{"formula": "strontium hafnium titanium oxide Sr₂HfTiO₆", "sg": "No. 123", "xc": "DFT (PBEsol)", "V/N [Å³/atom]": 13}
{"formula": "Cd₄Pb₄S₇Se", "sg": "No. 8", "case": "-1.2% [001] uniaxial strain", "xc": "PET-MAD-S 1.6 (machine-learned potential)", "V/N [Å³/atom]": 29}
{"formula": "ordered Sc₀.₅In₀.₅N", "sg": "No. 166", "xc": "DFT (r2SCAN)", "V/N [Å³/atom]": 12}
{"formula": "GeN₄Si₂", "sg": "No. 160", "xc": "DFT (PBE)", "V/N [Å³/atom]": 9}
{"formula": "Co-Al compound CoAl", "sg": "No. 166", "case": "alternating spin-up and spin-down (101̄1) planes", "xc": "DFT (PBE)", "V/N [Å³/atom]": 12}
{"formula": "NaNO3", "sg": "R3m", "xc": "MACE-MPA-0 (machine-learned potential)", "V/N [Å³/atom]": 13, "measured": "NaNO3 (R-3c): volume = 12.50 Å³/atom (diffraction)"}
{"formula": "AlAsInSb", "sg": "No. 25", "xc": "vdW-DF-cx", "V/N [Å³/atom]": 29}
{"formula": "α-Sn", "sg": "Fd-3m", "case": "at 1 GPa", "xc": "DFT (PBE)", "V/N [Å³/atom]": 36, "measured": "Sn (Fd-3m) at ambient pressure: volume = 34.19 Å³/atom (diffraction)"}
{"formula": "Pt-Au compound PtAu", "sg": "No. 221", "xc": "PET-MAD-S 1.6 (machine-learned potential)", "V/N [Å³/atom]": 17}
{"formula": "Nb-Mo compound NbMo", "sg": "No. 65", "case": "pressure: 4 GPa", "xc": "DFT (PBE)", "V/N [Å³/atom]": 16}
{"formula": "FePSe₃", "sg": "No. 148", "case": "biaxial ε_∥ = -1%, (0001) plane", "xc": "PBE+D3(BJ)", "remark": "doubtful", "V/N [Å³/atom]": 19, "measured": "unstrained FePSe3 (R3): volume = 22.43 Å³/atom (diffraction)"}
{"formula": "Sn2GeSi3N8", "sg": "Pm", "case": "-1% biaxial strain in the (001) plane", "xc": "MACE-MPA-0 (machine-learned potential)", "V/N [Å³/atom]": 13}
{"formula": "hafnium nitride HfN", "sg": "No. 216", "case": "biaxial ε_∥ = +1.2%, (001) plane", "xc": "PW91", "V/N [Å³/atom]": 15, "measured": "unstrained HfN (Fm-3m): volume = 11.53 Å³/atom (diffraction)"}
{"formula": "ordered Sn₀.₁₂₅Si₀.₃₇₅Ge₀.₅", "sg": "No. 156", "case": "biaxial ε_∥ = +0.5%, (112̄0) plane", "xc": "DFT (PBEsol)", "V/N [Å³/atom]": 23}
{"formula": "ordered Sn₀.₅Ge₀.₅S", "sg": "No. 8", "xc": "DFT (PBEsol)", "V/N [Å³/atom]": 21}
{"formula": "niobium tungsten molybdenum selenide NbWMo₂Se₈", "sg": "No. 187", "case": "+1.5% [11̄00] uniaxial strain", "xc": "rev-vdW-DF2", "V/N [Å³/atom]": 21}
{"formula": "Cd3F2Br2Cl2", "sg": "Fmmm", "xc": "DFT (PBE)", "V/N [Å³/atom]": 30}
{"formula": "R8 Si", "sg": "R-3", "xc": "PW91", "V/N [Å³/atom]": 18, "measured": "Si (Fd-3m): volume = 20.02 Å³/atom (298 K, diffraction)"}
{"formula": "ordered PtGe₀.₅Si₀.₅", "sg": "No. 31", "case": "-0.75% [010] uniaxial strain", "xc": "DFT (PBEsol)", "V/N [Å³/atom]": 15}
{"formula": "barium calcium magnesium phosphide BaCaMg₄P₄", "sg": "No. 10", "xc": "MACE-MPA-0 (machine-learned potential)", "V/N [Å³/atom]": 23}
{"formula": "ordered Ga₁.₅Al₀.₅O₃", "sg": "No. 8", "case": "-2% [010] uniaxial strain", "xc": "DFT (PBEsol)", "V/N [Å³/atom]": 10}
{"formula": "yttrium niobium oxide YNbO₄", "sg": "No. 26", "xc": "DFT (PBE)", "V/N [Å³/atom]": 12, "measured": "YNbO4 (C2/c): volume = 12.22 Å³/atom (diffraction)"}
{"formula": "silver cadmium aluminum telluride AgCd₂AlTe₄", "sg": "No. 38", "xc": "DFT (PBEsol)", "V/N [Å³/atom]": 32}
{"formula": "MnP-type AsFe", "sg": "No. 62", "case": "pressure: 5 GPa", "xc": "CHGNet 0.3.0 (machine-learned potential)", "V/N [Å³/atom]": 13, "measured": "AsFe (Pnma) at ambient pressure: volume = 13.81 Å³/atom (diffraction)"}